r2SCAN meta-GGA run on Ba3Tb2O5Cl2 (space group I4/mmm), (110)-plane biaxial strain: +1.2% finished: largest spin moment on one atom = 5.832 μB
r2SCAN meta-GGA run on BeHgZn3Se5 (space group C222), ordered C2 structure with 40% unlike-atom pairs finished: hole mass (harmonic mean over directions) = 0.273 m_e
mBJ run on RbAlSe2O8 (space group P-3m1), pressure: 8 GPa (remark: doubtful) finished: hole mass (harmonic mean over directions) = 3.594 m_e
r²SCAN+D3(BJ)-ATM run on monoclinic benzene (C6H6) finished: volume = 9.3 Å³ per atom [measured: volume 8.51 Å³/atom (296 K, diffraction)]
r²SCAN+D3(BJ) run on C2H4N4 (space group P21/c), pressure: 1.5 GPa (remark: doubtful) finished: hole mass (harmonic mean over directions) = 7.396 m_e
r2SCAN meta-GGA run on YSc2InN (space group P4/mmm) finished: volume = 19.3 Å³ per atom
r2SCAN meta-GGA run on Ba4NiAgO8 (space group Cmmm) finished: energy of formation = -1.97 eV per atom
HSE06 hybrid DFT run on RbSrCl3 (space group R-3) finished: volume = 36.9 Å³ per atom
r2SCAN meta-GGA run on HfTa2NbC3 (space group R3m) finished: density of states within about 0.2 eV of the Fermi level = 0.521 states/eV per atom
SevenNet-l3i5 (machine-learned potential) run on Pt4AgZn3 (space group I4/mmm) finished: bulk modulus = 181 GPa
SCAN run on MgYPd4SnPb (space group C2/m) finished: calculated band gap = 0.00 eV
DFT (PBEsol) run on Mn4AuAl5 (space group P4/mmm) finished: volume = 13.3 Å³ per atom